Simulation summary

Crystal  Space group  Case  Method  Remark  Computed band gap [eV]  experimental value
Hf2TaNbC4  C2/m  -1.5% biaxial strain in the (001) plane, other dimensions held  BLYP  -  0.0  -
NbTaLi2O6  C2, No. 5  -  HSE06@PBE  -  5.7  -
YAl5N6  P4/mmm, No. 123  -  HSE06@PBE  -  1.8  -
SiO2  Pna21  +1.5% biaxial strain in the (001) plane  SCAN  -  6.1  unstrained SiO2 (amorphous, fused silica): band gap 9.0 eV (298 K)
PbGe2Te3  P-3m1  -0.5% biaxial strain in the (0001) plane  GGA-PBEsol  -  0.2  -
B3P2Sb  Imm2, No. 44  -  HSE06@PBE  -  1.2  -
SrGeCrNbO6  F-43m, No. 216  -  GGA-PBE  -  0.5  -
Sn2GeSi  Pmm2, No. 25  +0.5% biaxial strain parallel to (001)  r²SCAN+D3(BJ)  -  0.0  -
HfZr2WCl12  R-3m  -  GGA-PBE  -  0.0  -
TaZrCN  P3m1  -2.4% uniaxial strain along [1-100]  LDA+SOC  -  0.0  -
In3TiO6  R3, No. 146  -  r²SCAN+rVV10  -  0.0  -
GeSiO4  F-43m  -  HSE  -  6.2  -
GaLuO3  C2/m, No. 12  -  HSE06@PBE  -  4.6  -
MoW2Ge3Si3  Cm, No. 8  -  GGA-PBE  -  0.0  -
GeSi3  Pmn21  +1.5% biaxial strain in the (001) plane  GGA-PBE  -  0.3  -
Zn3MgO4  Amm2, No. 38  ε_[010] = -3%, uniaxial  GW (G₀W₀@PBEsol)  -  2.5  Zn3MgO4 (alloy, P63mc): band gap 3.83 eV (film, optical absorption)
Ta2AlLaSe8  C2, No. 5  -  r²SCAN  -  0.5  -
AlB2-type niobium diboride  -  ε_[0001] = +2%, uniaxial  rev-vdW-DF2  -  0.0  unstrained NbB2 (AlB2 type, P6/mmm): band gap 0 eV (a metal, no gap)
Cd2AsI  P3m1, No. 156  -  AM05  doubtful: so small a gap may close between the k-points  0.1  -
WHfO5  Cc, No. 9  -  HSEsol  -  3.4  -
rhombohedral potassium niobate  -  under an applied pressure of 4 GPa  GW (G₀W₀@PBE)  -  3.2  -
In3PAsBi  Pm, No. 6  -  rSCAN  -  0.0  -
zinc-blende cadmium sulfide  F-43m, No. 216  under an applied pressure of 4 GPa  GW (G₀W₀@PBE)  -  2.1  CdS (sphalerite, F-43m) at ambient pressure: band gap 2.4 eV
CaK2H2Cl2  P4/mmm, No. 123  -  GW (G₀W₀@PBE)  -  6.6  -